Formula & Space group & System & Method & Remark & Result & expt. \\
\hline
Mg2TiAu3 & P4/mmm & (110) surface, 6.7 Å film & GGA-PBEsol & doubtful & spin polarization near the Fermi level -3.31 % & - \\
Fe4Al3Si & P4/mmm, tetragonal & point defect In_Al (14-fold site), 1 in 12 & GGA-PBEsol & doubtful & spin polarization near the Fermi level -39.93 %; net spin magnetic moment per cell 6.751 μB & - \\
L12 MnPt3 & - & - & GGA-PBEsol & doubtful & spin polarization near the Fermi level 37.80 % & - \\
Mn2CoSi & I4/mmm, tetragonal & - & r2SCAN meta-GGA & - & spin polarization near the Fermi level -0.21 %; largest on-site spin moment 2.933 μB & - \\
TiVAl2 & - & (100) thin film, about 8 Å thick ({110} on the underlying tetragonal axes), with Tl for the outermost Al & GGA-PBEsol & doubtful & spin polarization near the Fermi level -13.86 %; largest on-site spin moment 0.356 μB & - \\
Mg3IrO6 & R-3, rhombohedral & point defect Pt_Ir (site 2 of 2), 1 in 4 & GGA-PBEsol & not the ground state & spin polarization near the Fermi level 12.19 % & - \\
LaMnOTe2 & C2/m & I substituting for Te (3-fold site), 1 in 12 & GGA-PBEsol & not the ground state; doubtful: the average over energy may be far from the value at the Fermi level itself, and can even change the other way & spin polarization near the Fermi level 2.80 % & - \\
Pd4Cu3Ga2 & - & (10-10) thin film, about 7 Å thick (on the ordered crystal's own axes), with Mn for the outermost Cu & HSE06 hybrid DFT & doubtful & spin polarization near the Fermi level 4.08 % & - \\
NpCo2 & Fd-3m & - & GGA-PBEsol & - & spin polarization near the Fermi level 48.59 %; largest on-site spin moment 2.351 μB & ordered moment 0.5 μB (powder, for Np, 5 K, polarized neutron diffraction at 60 kOe) \\
Fe & P6/mmm & - & SCAN+rVV10 & doubtful & spin polarization near the Fermi level -33.20 % & - \\
Co2Pt & I41/amd, tetragonal & (001) slab, 16.4 Å film & GGA-PBEsol & doubtful & spin polarization near the Fermi level -70.30 % & - \\
SrLa4 & I4/mmm & Eu substituting for Sr, 1 in 5 & HSEsol & - & spin polarization near the Fermi level 13.69 %; net spin magnetic moment per cell 5.269 μB; largest on-site spin moment 7.272 μB & - \\
VFe4Al3 & P4/mmm, tetragonal & point defect Cd_Al (site 2 of 2), 1 in 12 & r2SCAN meta-GGA & doubtful: the average over energy may be far from the value at the Fermi level itself, and can even change the other way & spin polarization near the Fermi level -18.26 % & - \\
Mg6YTi & P4/mmm & Sc substituting for Y, 1 in 4 & GGA-PBEsol & - & spin polarization near the Fermi level 2.15 %; largest on-site spin moment 1.267 μB & - \\
Sr3HfV2O9 & P-3m1 & Fe substituting for V, 1 in 4 & r2SCAN meta-GGA & doubtful & spin polarization near the Fermi level 20.64 %; net spin magnetic moment per cell 6.573 μB; largest on-site spin moment 3.937 μB & - \\
SrCo2Ga2 & I4/mmm, tetragonal & (100) slab, 4.1 Å film & HSE06 hybrid DFT & doubtful & spin polarization near the Fermi level 8.57 % & - \\